DFT results

DFT (r2SCAN) predicts that bct In (+1% uniaxial strain along [001]) has a cell volume per atom of 26.2 Å³/atom. As measured, unstrained In (I4/mmm) has a volume of 25.49 Å³/atom (diffraction).
DFT (PBEsol) predicts that TiFeIrGa (space group F-43m) has a density of states N(E) averaged over approximately E_F ± 0.4 eV of 0.353 states/eV per atom.
MEAM (force field) predicts that fluorite-type PtAl2 (+2.25% shear strain between [001] and [110]) has a lowest Γ-point phonon frequency excluding acoustic modes (imaginary reported as negative) of 325.2 cm^-1.
DFT (PBEsol) gives BaMg2P2 (space group Fddd) a ΔE relative to I4/mmm of 31.28 meV/atom.
DFT (PBEsol) predicts that CdZn2SeTe2 (space group P2) (+2.4% uniaxial strain along [010]) has a lowest Γ-point phonon frequency excluding acoustic modes (imaginary reported as negative) of 22.99 cm^-1.
MACE-MPA-0 (machine-learned potential) predicts that Cs2CdS2 (space group Ibam) (-1.6% biaxial strain in the (010) plane) has a strain energy of 2.382 meV/atom and a half-trace of the in-plane stress tensor (compression negative) of -0.670 GPa.
hybrid DFT (HSE06) predicts that CuSi (space group Immm) (at 2.5 GPa) has a lowest Γ-point phonon frequency excluding acoustic modes (imaginary reported as negative) of 74.48 cm^-1.
DFT (PBEsol) gives CuBS2 (space group I-42d) a cell volume per atom of 13.8 Å³/atom.
RPA@r²SCAN predicts that LiCuTe (space group F-43m) has an E_f of -0.63 eV atom⁻¹.
DFT (r2SCAN) gives LiZrNO (space group Pmmn) an average electron effective mass of 0.71 mₑ.
LAK predicts that zinc blende BeSe (space group F-43m) (-1.2% biaxial strain in the (111) plane) has a cell volume per atom of 17.2 Å³/atom.
DFT (PBEsol) predicts that HfTiNbSn (space group P4mm) has an elastic constant C13 of 97.15 GPa, an elastic constant C33 of 189.2 GPa, an elastic constant C44 of 75.40 GPa, a ν_H of 0.316, a longitudinal wave speed c_L in a polycrystal of 4.581 km s⁻¹ and a transverse elastic wave velocity in the polycrystal of 2.374 km s⁻¹.
hybrid DFT (HSE06) predicts that MgCdZnTeSe2 (space group Pm) (remark: doubtful: it includes the strain energy of another functional's geometry) has an E_mix (ref. MgCdZnTe3 and MgCdZnSe3, both R3m) of 11.62 meV/atom.
BLYP+D3 predicts that MgO (space group P42/mnm) (-1.5% uniaxial strain along [110]) has a strain energy of 1.215 meV/atom and a uniaxial stress (tension positive) of -1.967 GPa.
r²SCAN+SOC predicts that In4AlN2As3 (space group R3m) has a density of states N(E) averaged over approximately E_F ± 0.2 eV of 0.108 states/eV per atom.
rVV10 predicts that W3Se2Te4 (space group P-6m2) (-0.8% uniaxial strain along [0001]) has a strain energy of 0.268 meV/atom and a uniaxial stress (tension positive) of -0.423 GPa.